Q: What does r²SCAN+D3(BJ) give for a free-standing 2D crystal of scandium chloride?
A: The ionization potential is 8.6 eV.

Task: estimate the PBE result for the (100) surface of GeSi2 [I-4m2] (3.9 Å film, hydrogen-capped).
Answer: ionization potential 5.1 eV

Q: What does HSE06@PBE give for chalcopyrite-type zinc tin phosphide (110) (6.0 Å film)?
A: The ionization potential is 5.6 eV.
As measured, ZnSnP2 (I-42d) has an ionisation energy of 5.2 eV.

Task: estimate the PBEsol result for Ga$_2$BaAs$_2$ (010) [P2$_1$/c] (19.7 Å film).
Answer: ionization potential 3.5 eV

Q: What does HSE06@PBE give for Cd$_2$SeS (100) [Pmn2$_1$] (6.4 Å film)?
A: The ionization potential is 6.4 eV.

Task: estimate the PBEsol result for Zn$_2$BeS$_2$Se (11$\bar{2}$0) [P3m1] (3.7 Å film).
Answer: ionization potential 6.2 eV

Q: What does PBE+D3(BJ) give for a free-standing 2D crystal of CdI2-type tin diselenide (2 layers)?
A: The ionization potential is 5.9 eV.

Task: estimate the r2SCAN result for zircon-type bismuth vanadate (110) (5.2 Å film).
Answer: ionization potential 8.0 eV

Q: What does LDA give for a (001)-oriented surface of galena (lead sulfide) [Fm$\bar{3}$m] (15.0 Å film)?
A: The ionization potential is 4.7 eV.
When PbS (Fm-3m) is measured, the ionisation energy is 5 eV (photoemission threshold).

Task: estimate the PBE result for AlInSc$_2$N$_4$ (010) [C2/m] (6.4 Å film).
Answer: ionization potential 3.9 eV

Task: estimate the PBE+D3 result for the (100) surface of Ba2CdAs2 [Cmc21] (9.1 Å film).
Answer: ionization potential 3.4 eV

Task: estimate the LDA+U result for hafnium titanate (010) [P2$_1$/m] (3.6 Å film).
Answer: ionization potential 8.1 eV